Computed values

MACE-MPA-0 (machine-learned potential) run on tetragonal Sc8Zr2ZnHg (space group I4/mmm) finished: formation energy from the elements = -0.11 eV atom⁻¹
r2SCAN run on Ti6GaC (space group R-3) finished: formation energy from the elements = -0.40 eV atom⁻¹
PBEsol run on Au2GeS3 (space group Cc) finished: formation energy from the elements = -0.08 eV atom⁻¹
r²SCAN+D3(BJ) run on cubic Tl4AsBi3 (space group P-43m) (remark: doubtful: it includes the strain energy of another functional's geometry) finished: formation energy from the elements = 0.19 eV atom⁻¹
r²SCAN+rVV10+SOC run on monoclinic CdAu2F8 (space group C2/m) finished: formation energy from the elements = -1.57 eV atom⁻¹
LDA run on monoclinic CaGaAlSe2S2 (space group P21) finished: formation energy from the elements = -1.17 eV atom⁻¹
r²SCAN+D3(BJ) run on AlInSi2S6 (space group Cm) finished: formation energy from the elements = -0.81 eV atom⁻¹
vdW-DF-cx run on monoclinic NiNb (space group P21/m) finished: formation energy from the elements = -0.19 eV atom⁻¹; vs observed: Nb6.5Ni6.5 (alloy, R-3m): formation enthalpy = -293.8 kJ/mol (calorimetry)
r²SCAN+rVV10 run on rhombohedral MgLu2IrO6 (space group R-3) finished: formation energy from the elements = -2.72 eV atom⁻¹
PBEsol run on tetragonal Zr2RuZn (space group P4/mmm) finished: formation energy from the elements = -0.44 eV atom⁻¹
AM05 run on orthorhombic ScPb2TaO6 (space group Amm2) finished: formation energy from the elements = -2.43 eV atom⁻¹
HSE06 run on tetragonal RhIr2Mg3 (space group P4/mmm) finished: formation energy from the elements = -0.43 eV atom⁻¹
vdW-DF2 run on orthorhombic CrIrTe (space group Cmcm) finished: formation energy from the elements = -0.21 eV atom⁻¹
r²SCAN+SOC run on La5TiIn2N2 (space group I4/mmm) finished: formation energy from the elements = -0.95 eV atom⁻¹
HSE06 run on cubic ZrNb3 (space group Fm-3m) (remark: doubtful: it includes the strain energy of another functional's geometry) finished: formation energy from the elements = 0.13 eV atom⁻¹
PBEsol run on tetragonal PbTe3 (space group P4/mmm) finished: formation energy from the elements = -0.14 eV atom⁻¹
LDA run on LaGaOSeS (space group P21/m) (remark: doubtful: it includes the strain energy of another functional's geometry) finished: formation energy from the elements = -1.98 eV atom⁻¹
MACE-MPA-0 (machine-learned potential) run on tetragonal CsRbMg2Bi2 (space group P4mm) finished: formation energy from the elements = -0.47 eV atom⁻¹
r2SCAN run on cubic NaCaAs (space group F-43m) finished: formation energy from the elements = -1.05 eV atom⁻¹
RPA@r²SCAN run on orthorhombic CdAlNO (space group Pmc21) finished: formation energy from the elements = -1.48 eV atom⁻¹
LAK run on trigonal MgZn2Se2Te (space group P3m1) finished: formation energy from the elements = -0.88 eV atom⁻¹
PET-OMAD-S (machine-learned potential) run on NbZn2Al (space group P4/mmm) finished: formation energy from the elements = -0.29 eV atom⁻¹
GAM run on hexagonal BaY (space group P-6m2) finished: formation energy from the elements = 0.34 eV atom⁻¹
r²SCAN+D3(BJ)-ATM+SOC run on GaGe2Sb (space group I-42d) (remark: doubtful: it includes the strain energy of another functional's geometry) finished: formation energy from the elements = 0.01 eV atom⁻¹
MACE-MPA-0 (machine-learned potential) run on orthorhombic Ag5Cu (space group Pmmm) finished: formation energy from the elements = 0.05 eV atom⁻¹
LDA run on Ga4SnAs2Se (space group I-42m) finished: formation energy from the elements = -0.26 eV atom⁻¹
PBEsol run on Zn4Al3GaAs4O4 (space group P1) finished: formation energy from the elements = -0.93 eV atom⁻¹
WC run on trigonal Sc2InAlN4 (space group P3m1) finished: formation energy from the elements = -1.42 eV atom⁻¹
SCAN run on MgPdCuGe (space group F-43m) finished: formation energy from the elements = -0.38 eV atom⁻¹
r2SCAN run on tetragonal HfZrMoNi (space group P4mm) finished: formation energy from the elements = -0.22 eV atom⁻¹
LAK run on tetragonal La2Y2Sn2O (space group I4/mmm) (remark: doubtful: it includes the strain energy of another functional's geometry) finished: formation energy from the elements = -1.49 eV atom⁻¹
SOGGA run on Mg3Zn2Sn (space group P4/mmm) finished: formation energy from the elements = -0.08 eV atom⁻¹